Computed values

CdZn3O4 [P3m1] was studied in r2SCAN, where its bulk modulus equals 134 GPa. Ba3PBr2 [Fddd] was studied in HSE06, where its theoretical band gap equals 0.00 eV. Rh4Zn2GaSn [P4/mmm] was studied in r2SCAN, where its resistivity times mean free path along worst axis equals 22.3 ×10⁻¹⁶ Ω m². Within r²SCAN+rVV10, C9H6BrNO [C2/c, monoclinic] is found to have a mean Bader charge (C) of 0.18 e, a mean Bader charge (H) of 0.17 e, a mean Bader charge (O) of -1.23 e, a mean Bader charge (N) of -1.32 e and a mean Bader charge (Br) of -0.08 e. Within r2SCAN, Tb5Si3B [P6_3/mcm, hexagonal] is found to have an interband ε2 (0.5 eV) of 38, an interband ε2 (0.75 eV) of 27, an interband ε2 (1 eV) of 27, an interband ε2 (1.25 eV) of 22, an interband ε2 (1.5 eV) of 18 and an interband ε2 (2 eV) of 15. Within r²SCAN+rVV10, Ba3Se [R-3m] is found to have a volume of 53.0 Å³/atom. Sc8CuAg2 [C2/m] was studied in r2SCAN, where its electrons per atom (filled shells, Sc 3d) equals 1.9, its band centre from the Fermi level (filled shells, Sc 3d) equals -1.09 eV, its electrons per atom (filled shells, Cu 3d) equals 9.7, its band centre from the Fermi level (filled shells, Cu 3d) equals -3.32 eV, its electrons per atom (filled shells, Ag 4d) equals 9.7 and its band centre from the Fermi level (filled shells, Ag 4d) equals -5.45 eV. Within r²SCAN+rVV10, Rb2SrPbSb2 [Ibam] is found to have an electrons per atom (filled shells, Rb 4p) of 6.0, a band centre from the valence band top (filled shells, Rb 4p) of -12.71 eV, an electrons per atom (filled shells, Pb 6s) of 1.9, a band centre from the valence band top (filled shells, Pb 6s) of -8.27 eV, an electrons per atom (filled shells, Pb 6p) of 2.2 and an electrons per atom (filled shells, Sb 5s) of 1.8. RbLaTiO4 [P4/nmm, tetragonal] was studied in r²SCAN shifted to the HSE06 gap, where its refractive index at long wavelengths equals 2.01, its electronic permittivity equals 4.03, its refractive index at 589 nm equals 2.05, its birefringence at long wavelengths equals 0.066, its birefringence at 589 nm equals 0.064 and its Abbe number equals 32. Within r2SCAN, BaCu3Al2 [Cmcm, orthorhombic] is found to have a shear modulus of 35.0 GPa, a Young's modulus of 89.9 GPa, a Poisson ratio of 0.28, a density of 5.64 g/cm³, a hydrostatic bulk modulus of 68.6 GPa and a universal anisotropy index of 0.38. In6GaSn5 [Immm, orthorhombic] was studied in r2SCAN, where its states at the Fermi level per eV per atom of its element (In 5s) equals 0.11, its states at the Fermi level per eV per atom of its element (In 5p) equals 0.23, its states at the Fermi level per eV per atom of its element (Ga 4s) equals 0.075, its states at the Fermi level per eV per atom of its element (Ga 4p) equals 0.29, its states at the Fermi level per eV per atom of its element (Sn 5s) equals 0.072 and its states at the Fermi level per eV per atom of its element (Sn 5p) equals 0.37. Within r2SCAN, YIrSi [P4/nmm, tetragonal] is found to have an absorption of a small sphere in water (400 to 700 nm) of 15 μm²/μm³ and an absorption of a small sphere in water (700 to 1350 nm) of 6.1 μm²/μm³. AgCuS [Pnma, orthorhombic] was studied in r2SCAN, where its mean Bader charge (Ag) equals 0.33 e, its mean Bader charge (Cu) equals 0.44 e and its mean Bader charge (S) equals -0.78 e. AgAuAl2Te4 [I-42m, tetragonal] was studied in r²SCAN+rVV10, where its elastic constant (C11) equals 67.7 GPa, its elastic constant (C12) equals 48.0 GPa, its elastic constant (C13) equals 46.8 GPa, its elastic constant (C33) equals 71.5 GPa, its elastic constant (C44) equals 20.8 GPa and its elastic constant (C66) equals 25.6 GPa. Sc2Rh5Sn [Pbam] was studied in r2SCAN, where its resistivity times mean free path along worst axis equals 19.2 ×10⁻¹⁶ Ω m². AgGaAt4 [I-4, tetragonal] was studied in r²SCAN+rVV10, where its formation energy equals -0.30 eV/atom. Within r²SCAN+rVV10, MnScInTe3 [Cmcm, orthorhombic] is found to have an electron effective mass of 1.70 m_e. Within r2SCAN, AgZn2Al2 [R-3m, rhombohedral] is found to have a mean Bader charge (Ag) of -0.18 e, a mean Bader charge (Zn) of -0.16 e and a mean Bader charge (Al) of 0.25 e. KPuGe2Br8 [P-1, triclinic] was studied in r²SCAN+rVV10, where its electron effective mass equals 23.00 m_e. Within r2SCAN, FeSi2 [Cmce] is found to have a bulk over shear modulus of 1.34, a longitudinal sound speed of 8.81 km/s, a transverse sound speed of 5.39 km/s, a mean sound speed of 5.95 km/s, a Debye temperature of 769 K and a minimum lattice thermal conductivity of 2.1 W/(m K). As measured, it has a mean speed of sound of 5.663 km/s (average sound velocity) and a Debye temperature of 640 K (β). SrHfBr6 [C2/m, monoclinic] was studied in r²SCAN+rVV10 shifted to the HSE06 gap, where its refractive index at long wavelengths equals 1.92, its electronic permittivity equals 3.67, its refractive index at 589 nm equals 1.97, its birefringence at long wavelengths equals 0.032, its birefringence at 589 nm equals 0.039 and its Abbe number equals 21. Within r²SCAN+rVV10, Fr3RbTe2 [P-4m2, tetragonal] is found to have a volume of 58.5 Å³/atom. Ba4PdAu3 [Pmm2, orthorhombic] was studied in r2SCAN, where its reflectance (450 nm) equals 35 %, its reflectance (550 nm) equals 40 %, its reflectance (633 nm) equals 43 % and its reflectance (650 nm) equals 44 %. Within r2SCAN, CrRh2Ir5 [I4/mmm, tetragonal] is found to have a volume of 13.9 Å³/atom.